Calculated properties

Crystal  Space group  System  Method  Average volume per atom [Å³ per atom]  expt.
Al2 Br1 Cl1 Te2  Cm, monoclinic  -  HSE06+D3  34.0  -
Ag6 Ta7  R-3m, rhombohedral  -  PBEsol  17.2  -
Ca1 Mg1 Rb2 Sb2  Ima2, orthorhombic  -  r²SCAN  37.7  -
neptunium tribromide  P63/m, hexagonal  -  PBEsol  28.6  volume = 29.73 Å³/atom (diffraction)
Cu1 Ga2 Zn1  Cmcm, orthorhombic  -1% equibiaxial strain in (010)  HSE06  15.6  -
Ce2 O6 Ti1  P-3m1, trigonal  -  r²SCAN+rVV10  11.9  -
zinc orthotitanate  I4/mmm, tetragonal  -  rigid-ion Morse (force field)  11.1  Zn2TiO4 (P4322): volume = 10.81 Å³/atom (diffraction)
Ta3B4  Immm  -0.75% uniaxial strain along [001]  r²SCAN  10.3  unstrained Ta3B4 (Immm): volume = 10.30 Å³/atom (diffraction)
As5 B1 Ga2 In2  Cm, monoclinic  -2% [100] uniaxial strain  MACE-MPA-0 (machine-learned potential)  23.6  -
wurtzite zinc telluride  -  +1% [11-20] uniaxial strain  LDA  28.0  unstrained ZnTe (P63mc): volume = 27.59 Å³/atom (diffraction)
Cr1 Mo3 V8  C2/m, monoclinic  +1% equibiaxial strain in (100)  HSE06  13.6  -
Fe5PdNi6  Immm  -  EAM (force field)  11.6  -
Fe3Al4  I4/mmm  -  r²SCAN  13.0  -
Ag1 Cu4 Ni1 Sn2  Pm, monoclinic  -  LDA  14.0  -
beta-MoSi2  P6222  +1.6% biaxial strain in the (10-10) plane  LDA  13.4  unstrained MoSi2 (I4/mmm): volume = 13.42 Å³/atom (diffraction)
Pb1 Rh2 Sn3  Fmm2, orthorhombic  -  PET-OMat-S (machine-learned potential)  20.9  -